| Formula | Space group | System | Method | Remark | Result | experimental value |
|---|---|---|---|---|---|---|
| YCuSi3 | P2/m | (110) surface, 8.4 Å film | HSEsol | - | computed E$_{gap}$ 0.00 eV | - |
| Pt7Pd2 | P-31m | - | PET-OMat-S (machine-learned potential) | without LO-TO splitting | highest phonon wavenumber at q = 0 (without LO–TO splitting) 183 1/cm | - |
| tetragonal CuSr$_{2}$Ba$_{2}$ | #123 | Sr$_\text{i}$[0], 30-atom cell, from the pure elements | PBEsol | doubtful: the cell, or its vacuum, may be too small for this result | E$_{f}$ 0.35 eV | - |
| Sc5As4Se | Immm | neutral O interstitial, 30-atom cell | vdW-DF3-opt1 | - | DOS within ~0.4 eV of E$_{F}$ 0.170 states/eV per atom | - |
| hexagonal IrB$_{3}$ | #187 | - | PBEsol | - | DOS within ~0.4 eV of E$_{F}$ 0.433 states/eV per atom | - |
| hexagonal Ag$_{3}$Pt$_{2}$Sc$_{3}$ | #189 | - | MACE-MPA-0 (machine-learned potential) | - | volume 19.4 Å³/atom | - |
| trigonal ZnCd$_{3}$S$_{3}$Te | #156 | - | HISS | - | computed E$_{gap}$ 0.95 eV | - |
| cubic TlAgCs$_{2}$F$_{6}$ | #225 | In$_\text{Tl}$, 1 in 4 | mBEEF | - | computed max. energy gap near E$_{F}$ 1.571 eV; computed E$_{LUMO}$ − E$_{HOMO}$ 1.271 eV | - |
| cubic indium germanate | - | Ni$_\text{In}$, 1 in 8 | PBEsol+DMFT | - | largest lasting magnetic moment of any d shell in the paramagnetic regime 2.835 Bohr magnetons; max. instantaneous d moment 2.862 Bohr magnetons | - |
| monoclinic Cr$_{5}$Sc | #12 | - | PET-OMat-S (machine-learned potential) | - | formation energy per atom 0.23 eV per atom | - |
| rhombohedral Cu$_{2}$AgCo | #160 | - | PBEsol | - | formation energy per atom 0.23 eV per atom | - |
| MnTi$_{2}$Te$_{6}$ | - | As$_\text{Te}$ (next to 2 Mn and 1 Ti) in a sheet, 1 in 18 | r²SCAN+rVV10 | - | DOS within ~0.4 eV of E$_{F}$ 0.354 states/eV per atom; maximum atom-resolved spin moment 3.582 Bohr magnetons | - |
| AuGaTe3 | P-1 | (110) surface, 13.3 Å film | HSEsol | doubtful: it includes the strain energy of another functional's geometry | surface energy σ 0.42 J m⁻² | - |
| tetragonal ScSbO$_{4}$ | #109 | Sn$_\text{Sb}$, 1 in 4 | PBEsol | doubtful | total magnetic moment per cell 0.482 Bohr magnetons; maximum atom-resolved spin moment 0.088 Bohr magnetons | - |
| (001)-oriented monoclinic Ga$_{3}$P$_{2}$As surface | #12 | 10.0 Å film | HSE06 | doubtful: it includes the strain energy of another functional's geometry | surface energy σ 1.11 J m⁻² | - |
| triclinic RuSi$_{4}$P$_{4}$ | #1 | Pb$_\text{Si}$ (site 2 of 4), 1 in 16 | HSE06 | - | computed max. energy gap near E$_{F}$ 2.154 eV; computed E$_{LUMO}$ − E$_{HOMO}$ 2.154 eV | undoped RuSi4P4 (P1): band gap = 1.9 eV (powder, diffuse reflectance) |
| Hf2TiSiO8 | I-4m2 | - | DD-r²SCANH | - | computed max. energy gap near E$_{F}$ 6.539 eV; computed E$_{LUMO}$ − E$_{HOMO}$ 6.539 eV | - |
| monoclinic strontium orthogermanate (Sr$_{2}$GeO$_{4}$) | #14 | Bi$_\text{Sr}$ (8-fold site), 1 in 8 | PBEsol+D3(BJ) | - | total magnetic moment per cell 1 Bohr magnetons | - |
| triclinic AlIn$_{6}$P$_{5}$Sb$_{2}$ | #1 | O$_\text{i}$[0], 28-atom cell, from the pure elements | r2SCAN | - | E$_{f}$ -2.72 eV | - |
| orthorhombic Al$_{6}$W$_{5}$ | #65 | - | PBEsol | - | volume 15.0 Å³/atom | - |
| (0001)-oriented hexagonal Ga$_{2}$Mg surface | #194 | 6.8 Å film | HISS | doubtful: it includes the strain energy of another functional's geometry | surface energy σ 1.45 J m⁻² | - |
| (001)-oriented monoclinic CoZr$_{2}$Ge surface | #11 | 13.7 Å film | HISS | - | DOS within ~0.2 eV of E$_{F}$ 0.534 states/eV per atom | - |
| (10$\bar{1}$0)-oriented hexagonal Zn$_{6}$Zr$_{2}$Sc surface | #191 | 19.2 Å film | HSE06 | - | computed E$_{gap}$ 0.00 eV | - |
| A15 AuTa$_{3}$ | - | Cr$_\text{Au}$, 1 in 8 | r2SCAN | - | DOS within ~0.4 eV of E$_{F}$ 0.962 states/eV per atom | - |